Calculated properties

Crystal	Space group	Method	Volume [Å³ per atom]	observed
B2 RuSc	-	PET-OMat-S (machine-learned potential)	16.6	volume 16.43 Å³/atom (diffraction)
ZnPdIr2B2	Cc, No. 9	PBE	12.6	-
SiSn	P-6m2, No. 187	LDA	25.8	-
MoSi2-type Hf2Cu	I4/mmm	PBEsol	18.0	volume 18.64 Å³/atom (diffraction)
Ga2ScInO6	R3, No. 146	MACE-MPA-0 (machine-learned potential)	11.3	-
Rh2O3(II)-type diindium trioxide	-	MACE-MPA-0+D3(BJ) (machine-learned potential)	12.6	In2O3 (R-3c): volume 12.61 Å³/atom (diffraction)
Cd4Se3S	P-43m	PET-MAD-S 1.6 (machine-learned potential)	27.9	-
silicon(IV) oxide	I-4, No. 82	LDA	15.7	SiO2 (P3221): volume 12.57 Å³/atom (diffraction)
MoW3Se3S3Te2	Pm, No. 6	r2SCAN+D3(BJ)	20.8	-
Ta8B3C	P422, No. 89	MACE-MPA-0 (machine-learned potential)	13.6	-
YRe2SiC	Cmcm	PW91	15.8	-
lutetium orthoaluminate	I4/mcm, No. 140	SevenNet-l3i5 (machine-learned potential)	10.0	-